Computed values

Task: estimate the PET-OMat-S (machine-learned potential) result for Zn2Cd3S3Se2 (R3m, rhombohedral) (remark: without LO-TO splitting).
Answer: ω_max(Γ) 309 cm^-1

Q: What does DFT-r2SCAN give for ilmenite-type MnZnO3?
A: The unit-cell parameter a is 4.947 Å, the lattice parameter c is 13.76 Å, the theoretical density is 5.751 g/cc and the mean nearest-neighbor separation is 1.907 Å.
As measured, MnZnO3 (R-3) has a = 4.965, c = 13.8 Å (trigonal).

Task: estimate the SCAN+rVV10 result for TiNb4N5 (Amm2, orthorhombic).
Answer: N(E) within ~0.2 eV of EF 0.382 states/eV per atom

Q: What does HISS give for RuLaBa2O6 (R-3, rhombohedral) (uniaxial strain ε = +2% along [11-20]) (remark: not the ground state; without LO-TO splitting)?
A: The ω_max(Γ) is 785 cm^-1.

Task: estimate the DFT-r2SCAN result for LiNa2OCl (P4/mmm, tetragonal).
Answer: ΔHf -1.82 eV per atom

Task: estimate the DFT-PBEsol result for ZnNaTeH (R-3m, rhombohedral).
Answer: incompressibility 28 GPa

Task: estimate the DFT-r2SCAN result for Sn2Co (I4/mcm, tetragonal).
Answer: volume per atom 18.0 Å³/atom
Measurements on it find a volume of 18.42 Å³/atom (diffraction).

Task: estimate the DFT-r2SCAN result for Cd3SnS3Se (R3m).
Answer: ΔHf -0.64 eV per atom

Task: estimate the PBEsol+D3(BJ) result for PbLaKF6 (P3, trigonal) (remark: doubtful).
Answer: ΔHf -3.46 eV per atom

Q: What does DFT-PBEsol give for K2CdSiS4 (C2) (remark: doubtful: it relaxed to a cell whose proportions differ from the given one's by over 8%)?
A: The conduction-band effective mass is 0.34 mₑ.

Q: What does DFT-PBEsol give for Ag2Hf (P6/mmm, hexagonal) (remark: without LO-TO splitting)?
A: The ω_max(Γ) is 190 cm^-1.

Task: estimate the DFT-HSE06 result for KCdSbBr5Cl (P1).
Answer: calculated band gap Eg 3.80 eV

Q: What does PET-OMat-S+D3(BJ) (machine-learned potential) give for SnNaSb (R3m, rhombohedral) (remark: without LO-TO splitting)?
A: The ω_max(Γ) is 177 cm^-1.

Task: estimate the DFT-r2SCAN result for TiWNbC3 (P3m1, trigonal) (lattice parameters set to NbWSiC3 values) (remark: without LO-TO splitting).
Answer: ω_max(Γ) 753 cm^-1

Task: estimate the DFT-r2SCAN result for ZnCuAuBa (R3m, rhombohedral).
Answer: calculated band gap Eg 0.00 eV

Q: What does DFT-PBEsol give for CsI2 (C2/m, monoclinic)?
A: The volume per atom is 52.0 Å³/atom.

Q: What does MS-PBEl give for CaZnBr2 (R-3m) (remark: doubtful: it relaxed to a cell whose proportions differ from the given one's by over 8%)?
A: The reciprocal of the direction-averaged inverse hole effective mass is 1.433 mₑ.

Task: estimate the PET-OMat-S (machine-learned potential) result for SrMnCoP2 (I-4m2) (remark: without LO-TO splitting).
Answer: ω_max(Γ) 408 cm^-1

Q: What does DFT-PBEsol give for Ga2S2Se (I41md)?
A: The highest phonon frequency at q = 0 for the cell used in the calculation is 383.9 cm^-1.

Q: What does DFT-r2SCAN give for Hg2ZnSe3 (Imm2) (remark: doubtful: two programs disagree under PBEsol)?
A: The volume per atom is 27.0 Å³/atom.

Q: What does DFT-HSE06 give for V2Ta Laves phase (Fd-3m, cubic) (+0.8% biaxial strain parallel to (111)) (remark: without LO-TO splitting)?
A: The ω_max(Γ) is 325 cm^-1.

Q: What does DFT-PBEsol give for Ru2Re (P63/mmc, hexagonal)?
A: The bulk resistivity × MFP, basal plane is 5.964 10⁻¹⁶ Ω m², the c-axis resistivity scaling figure of merit (ρ0λ) is 6.494 10⁻¹⁶ Ω m², the VRH Poisson's ratio is 0.251, the vL (polycrystal) is 6.432 km/s, the transverse sound velocity vt of the polycrystalline aggregate is 3.707 km/s and the Debye temperature derived from elastic moduli is 511.6 K.

Task: estimate the DFT-r2SCAN result for IrGe2 (Fm-3m).
Answer: N(E) within ~0.2 eV of EF 0.400 states/eV per atom and mean magnitude of the group velocity on the Fermi surface 7.455 10⁵ m/s

Q: What does AM05+SOC give for CuAuZr (P-6m2, hexagonal)?
A: The N(E) within ~0.2 eV of EF is 0.604 states/eV per atom and the mean magnitude of the group velocity on the Fermi surface is 4.895 10⁵ m/s.